First-principles data

Compound & Space group & Functional & Remark & Formation energy [eV per atom] & experiment \\
\hline
EuCu2Sb2 & P4/nmm & PBE+U & - & -0.44 & - \\
4H-SrMnO$_3$ & - & DFT-PBEsol & not the ground state & -2.39 & - \\
In1 P1 & R$\bar{3}$m & DFT-r2SCAN & doubtful: it includes the strain energy of another functional's geometry & -0.25 & In1 P1 (F-43m): formation enthalpy -70.2 kJ/mol (298 K, tin solution calorimetry) \\
B2 N1 P1 & Cm & DFT-PBE & - & -0.28 & - \\
ordered Zn$_2$Ge$_{0.5}$Si$_{0.5}$O$_4$ & I$\bar{4}$ & MACE-MPA-0 (machine-learned potential) & - & -1.94 & - \\
C1b NiMnSb & - & AM05 & - & -0.17 & - \\
Hf1 N2 V1 & P4/mmm & DFT-PBEsol & not the ground state; doubtful: it includes the strain energy of another functional's geometry & -1.47 & - \\
ordered Sc$_{0.25}$In$_{0.25}$Al$_{0.5}$N & P$\bar{4}$2m & DFT-PBE & - & -1.04 & - \\
Ba1 Bi1 Cl8 La1 & C2 & DFT (LDA) & doubtful: it includes the strain energy of another functional's geometry & -2.13 & - \\
ordered ScGa$_{0.5}$Al$_{0.5}$O$_3$ & R3 & DFT-PBE & doubtful: it includes the strain energy of another functional's geometry & -2.91 & - \\
B1 In1 N2 & P$\bar{6}$m2 & SevenNet-l3i5 (machine-learned potential) & doubtful: it includes the strain energy of another functional's geometry & 0.91 & - \\
Al1 O3 Y1 & R$\bar{3}$ & DFT-PBE & - & -3.15 & Al1 O3 Y1 (perovskite, Pnma): formation enthalpy -1813.4 kJ/mol, or -3.7589 eV/atom (298 K) \\